Formula; Space group; System; Functional; Remark; Result; lab value
niobium boride Nb3B2; P4/mbm, No. 127; (100) facet, 12.3-Å-thick slab; MACE-MPA-0 (machine-learned potential); -; surface energy 2.7 J/m²; -
cadmium zinc sulfide CdZn5S6; P3m1, No. 156; Br on the S site (site 1 of 6), substitution level 1/18; PBEsol; doubtful; substitution energy 1.6 eV; -
ordered Zr0.5Ti0.5Se0.5S2.5; Pm, No. 6; two-dimensional structure, thickness of 2 layers; r²SCAN; doubtful; ionization energy 6.0 eV; -
zirconium tin sulfide ZrSnS4; P2/m, No. 10; two-dimensional structure, thickness of 2 layers; optB88-vdW; -; cleavage energy 0.4 J/m²; -
strontium cerium oxide SrCeO3; P3m1, No. 156; (11-20) facet, 5.8-Å-thick slab; SCAN; doubtful: it includes the strain energy of another functional's geometry; surface energy 1.0 J/m²; -
lanthanum copper germanide LaCu2Ge2; I4/mmm, No. 139; -; PET-MAD-S 1.6 (machine-learned potential); -; volume 18 Å³ per atom; -
MnP-type NiSi; Pnma; (001) surface, 14.1 Å film; LDA; doubtful: it includes the strain energy of another functional's geometry; surface energy 2.2 J/m²; -
ordered Ge0.75Si0.25; Imm2, No. 44; -; PBEsol; -; "lattice constant a 3.964 Å; lattice constant b 13.06 Å; lattice constant c 6.847 Å"; -
(110)-oriented intermetallic CoNi4Al5 surface; P4/m, No. 83; 4.6-Å-thick slab; PBE; -; surface energy 2.1 J/m²; -
LaYPd5Zn5; P3m1; neutral Zn-on-Pd antisite (next to 3 La, 3 Pd and 6 Zn), 36-atom cell; PBEsol; -; density of states within about 0.4 eV of the Fermi level 0.432 states/eV per atom; -
beta-GaSe; -; -; PBE+D3(BJ); -; volume 25 Å³ per atom; volume = 24.13 Å³/atom (diffraction)
Mg7ZnS8; Cmmm; neutral S vacancy (site 2 of 3), 32-atom cell; r²SCAN; -; "mean outward shift of the defect site's first shell of neighbours -0.106 Å; largest shift of a host atom 1.144 Å"; -
(11-20)-oriented Ga2NP surface; P3m1, No. 156; 3.5-Å-thick slab; r2SCAN+D4; -; surface energy 0.5 J/m²; -
LiPd2Sb; Fm-3m; neutral Li vacancy, 32-atom cell; PBE; -; "mean outward shift of the defect site's first shell of neighbours -0.007 Å; largest shift of a host atom 0.007 Å"; -
lutetium tantalum oxide LuTaO4; P2/c, No. 13; (001) facet, 5.2-Å-thick slab; PET-OMat-S (machine-learned potential); -; surface energy 1.2 J/m²; -
ordered Mg0.6Zn0.4O; C2/m, No. 12; Cu on the Zn site, substitution level 1/6; PBE; -; "net spin moment of the cell 1 μB; largest spin moment on one atom 0.699 μB"; -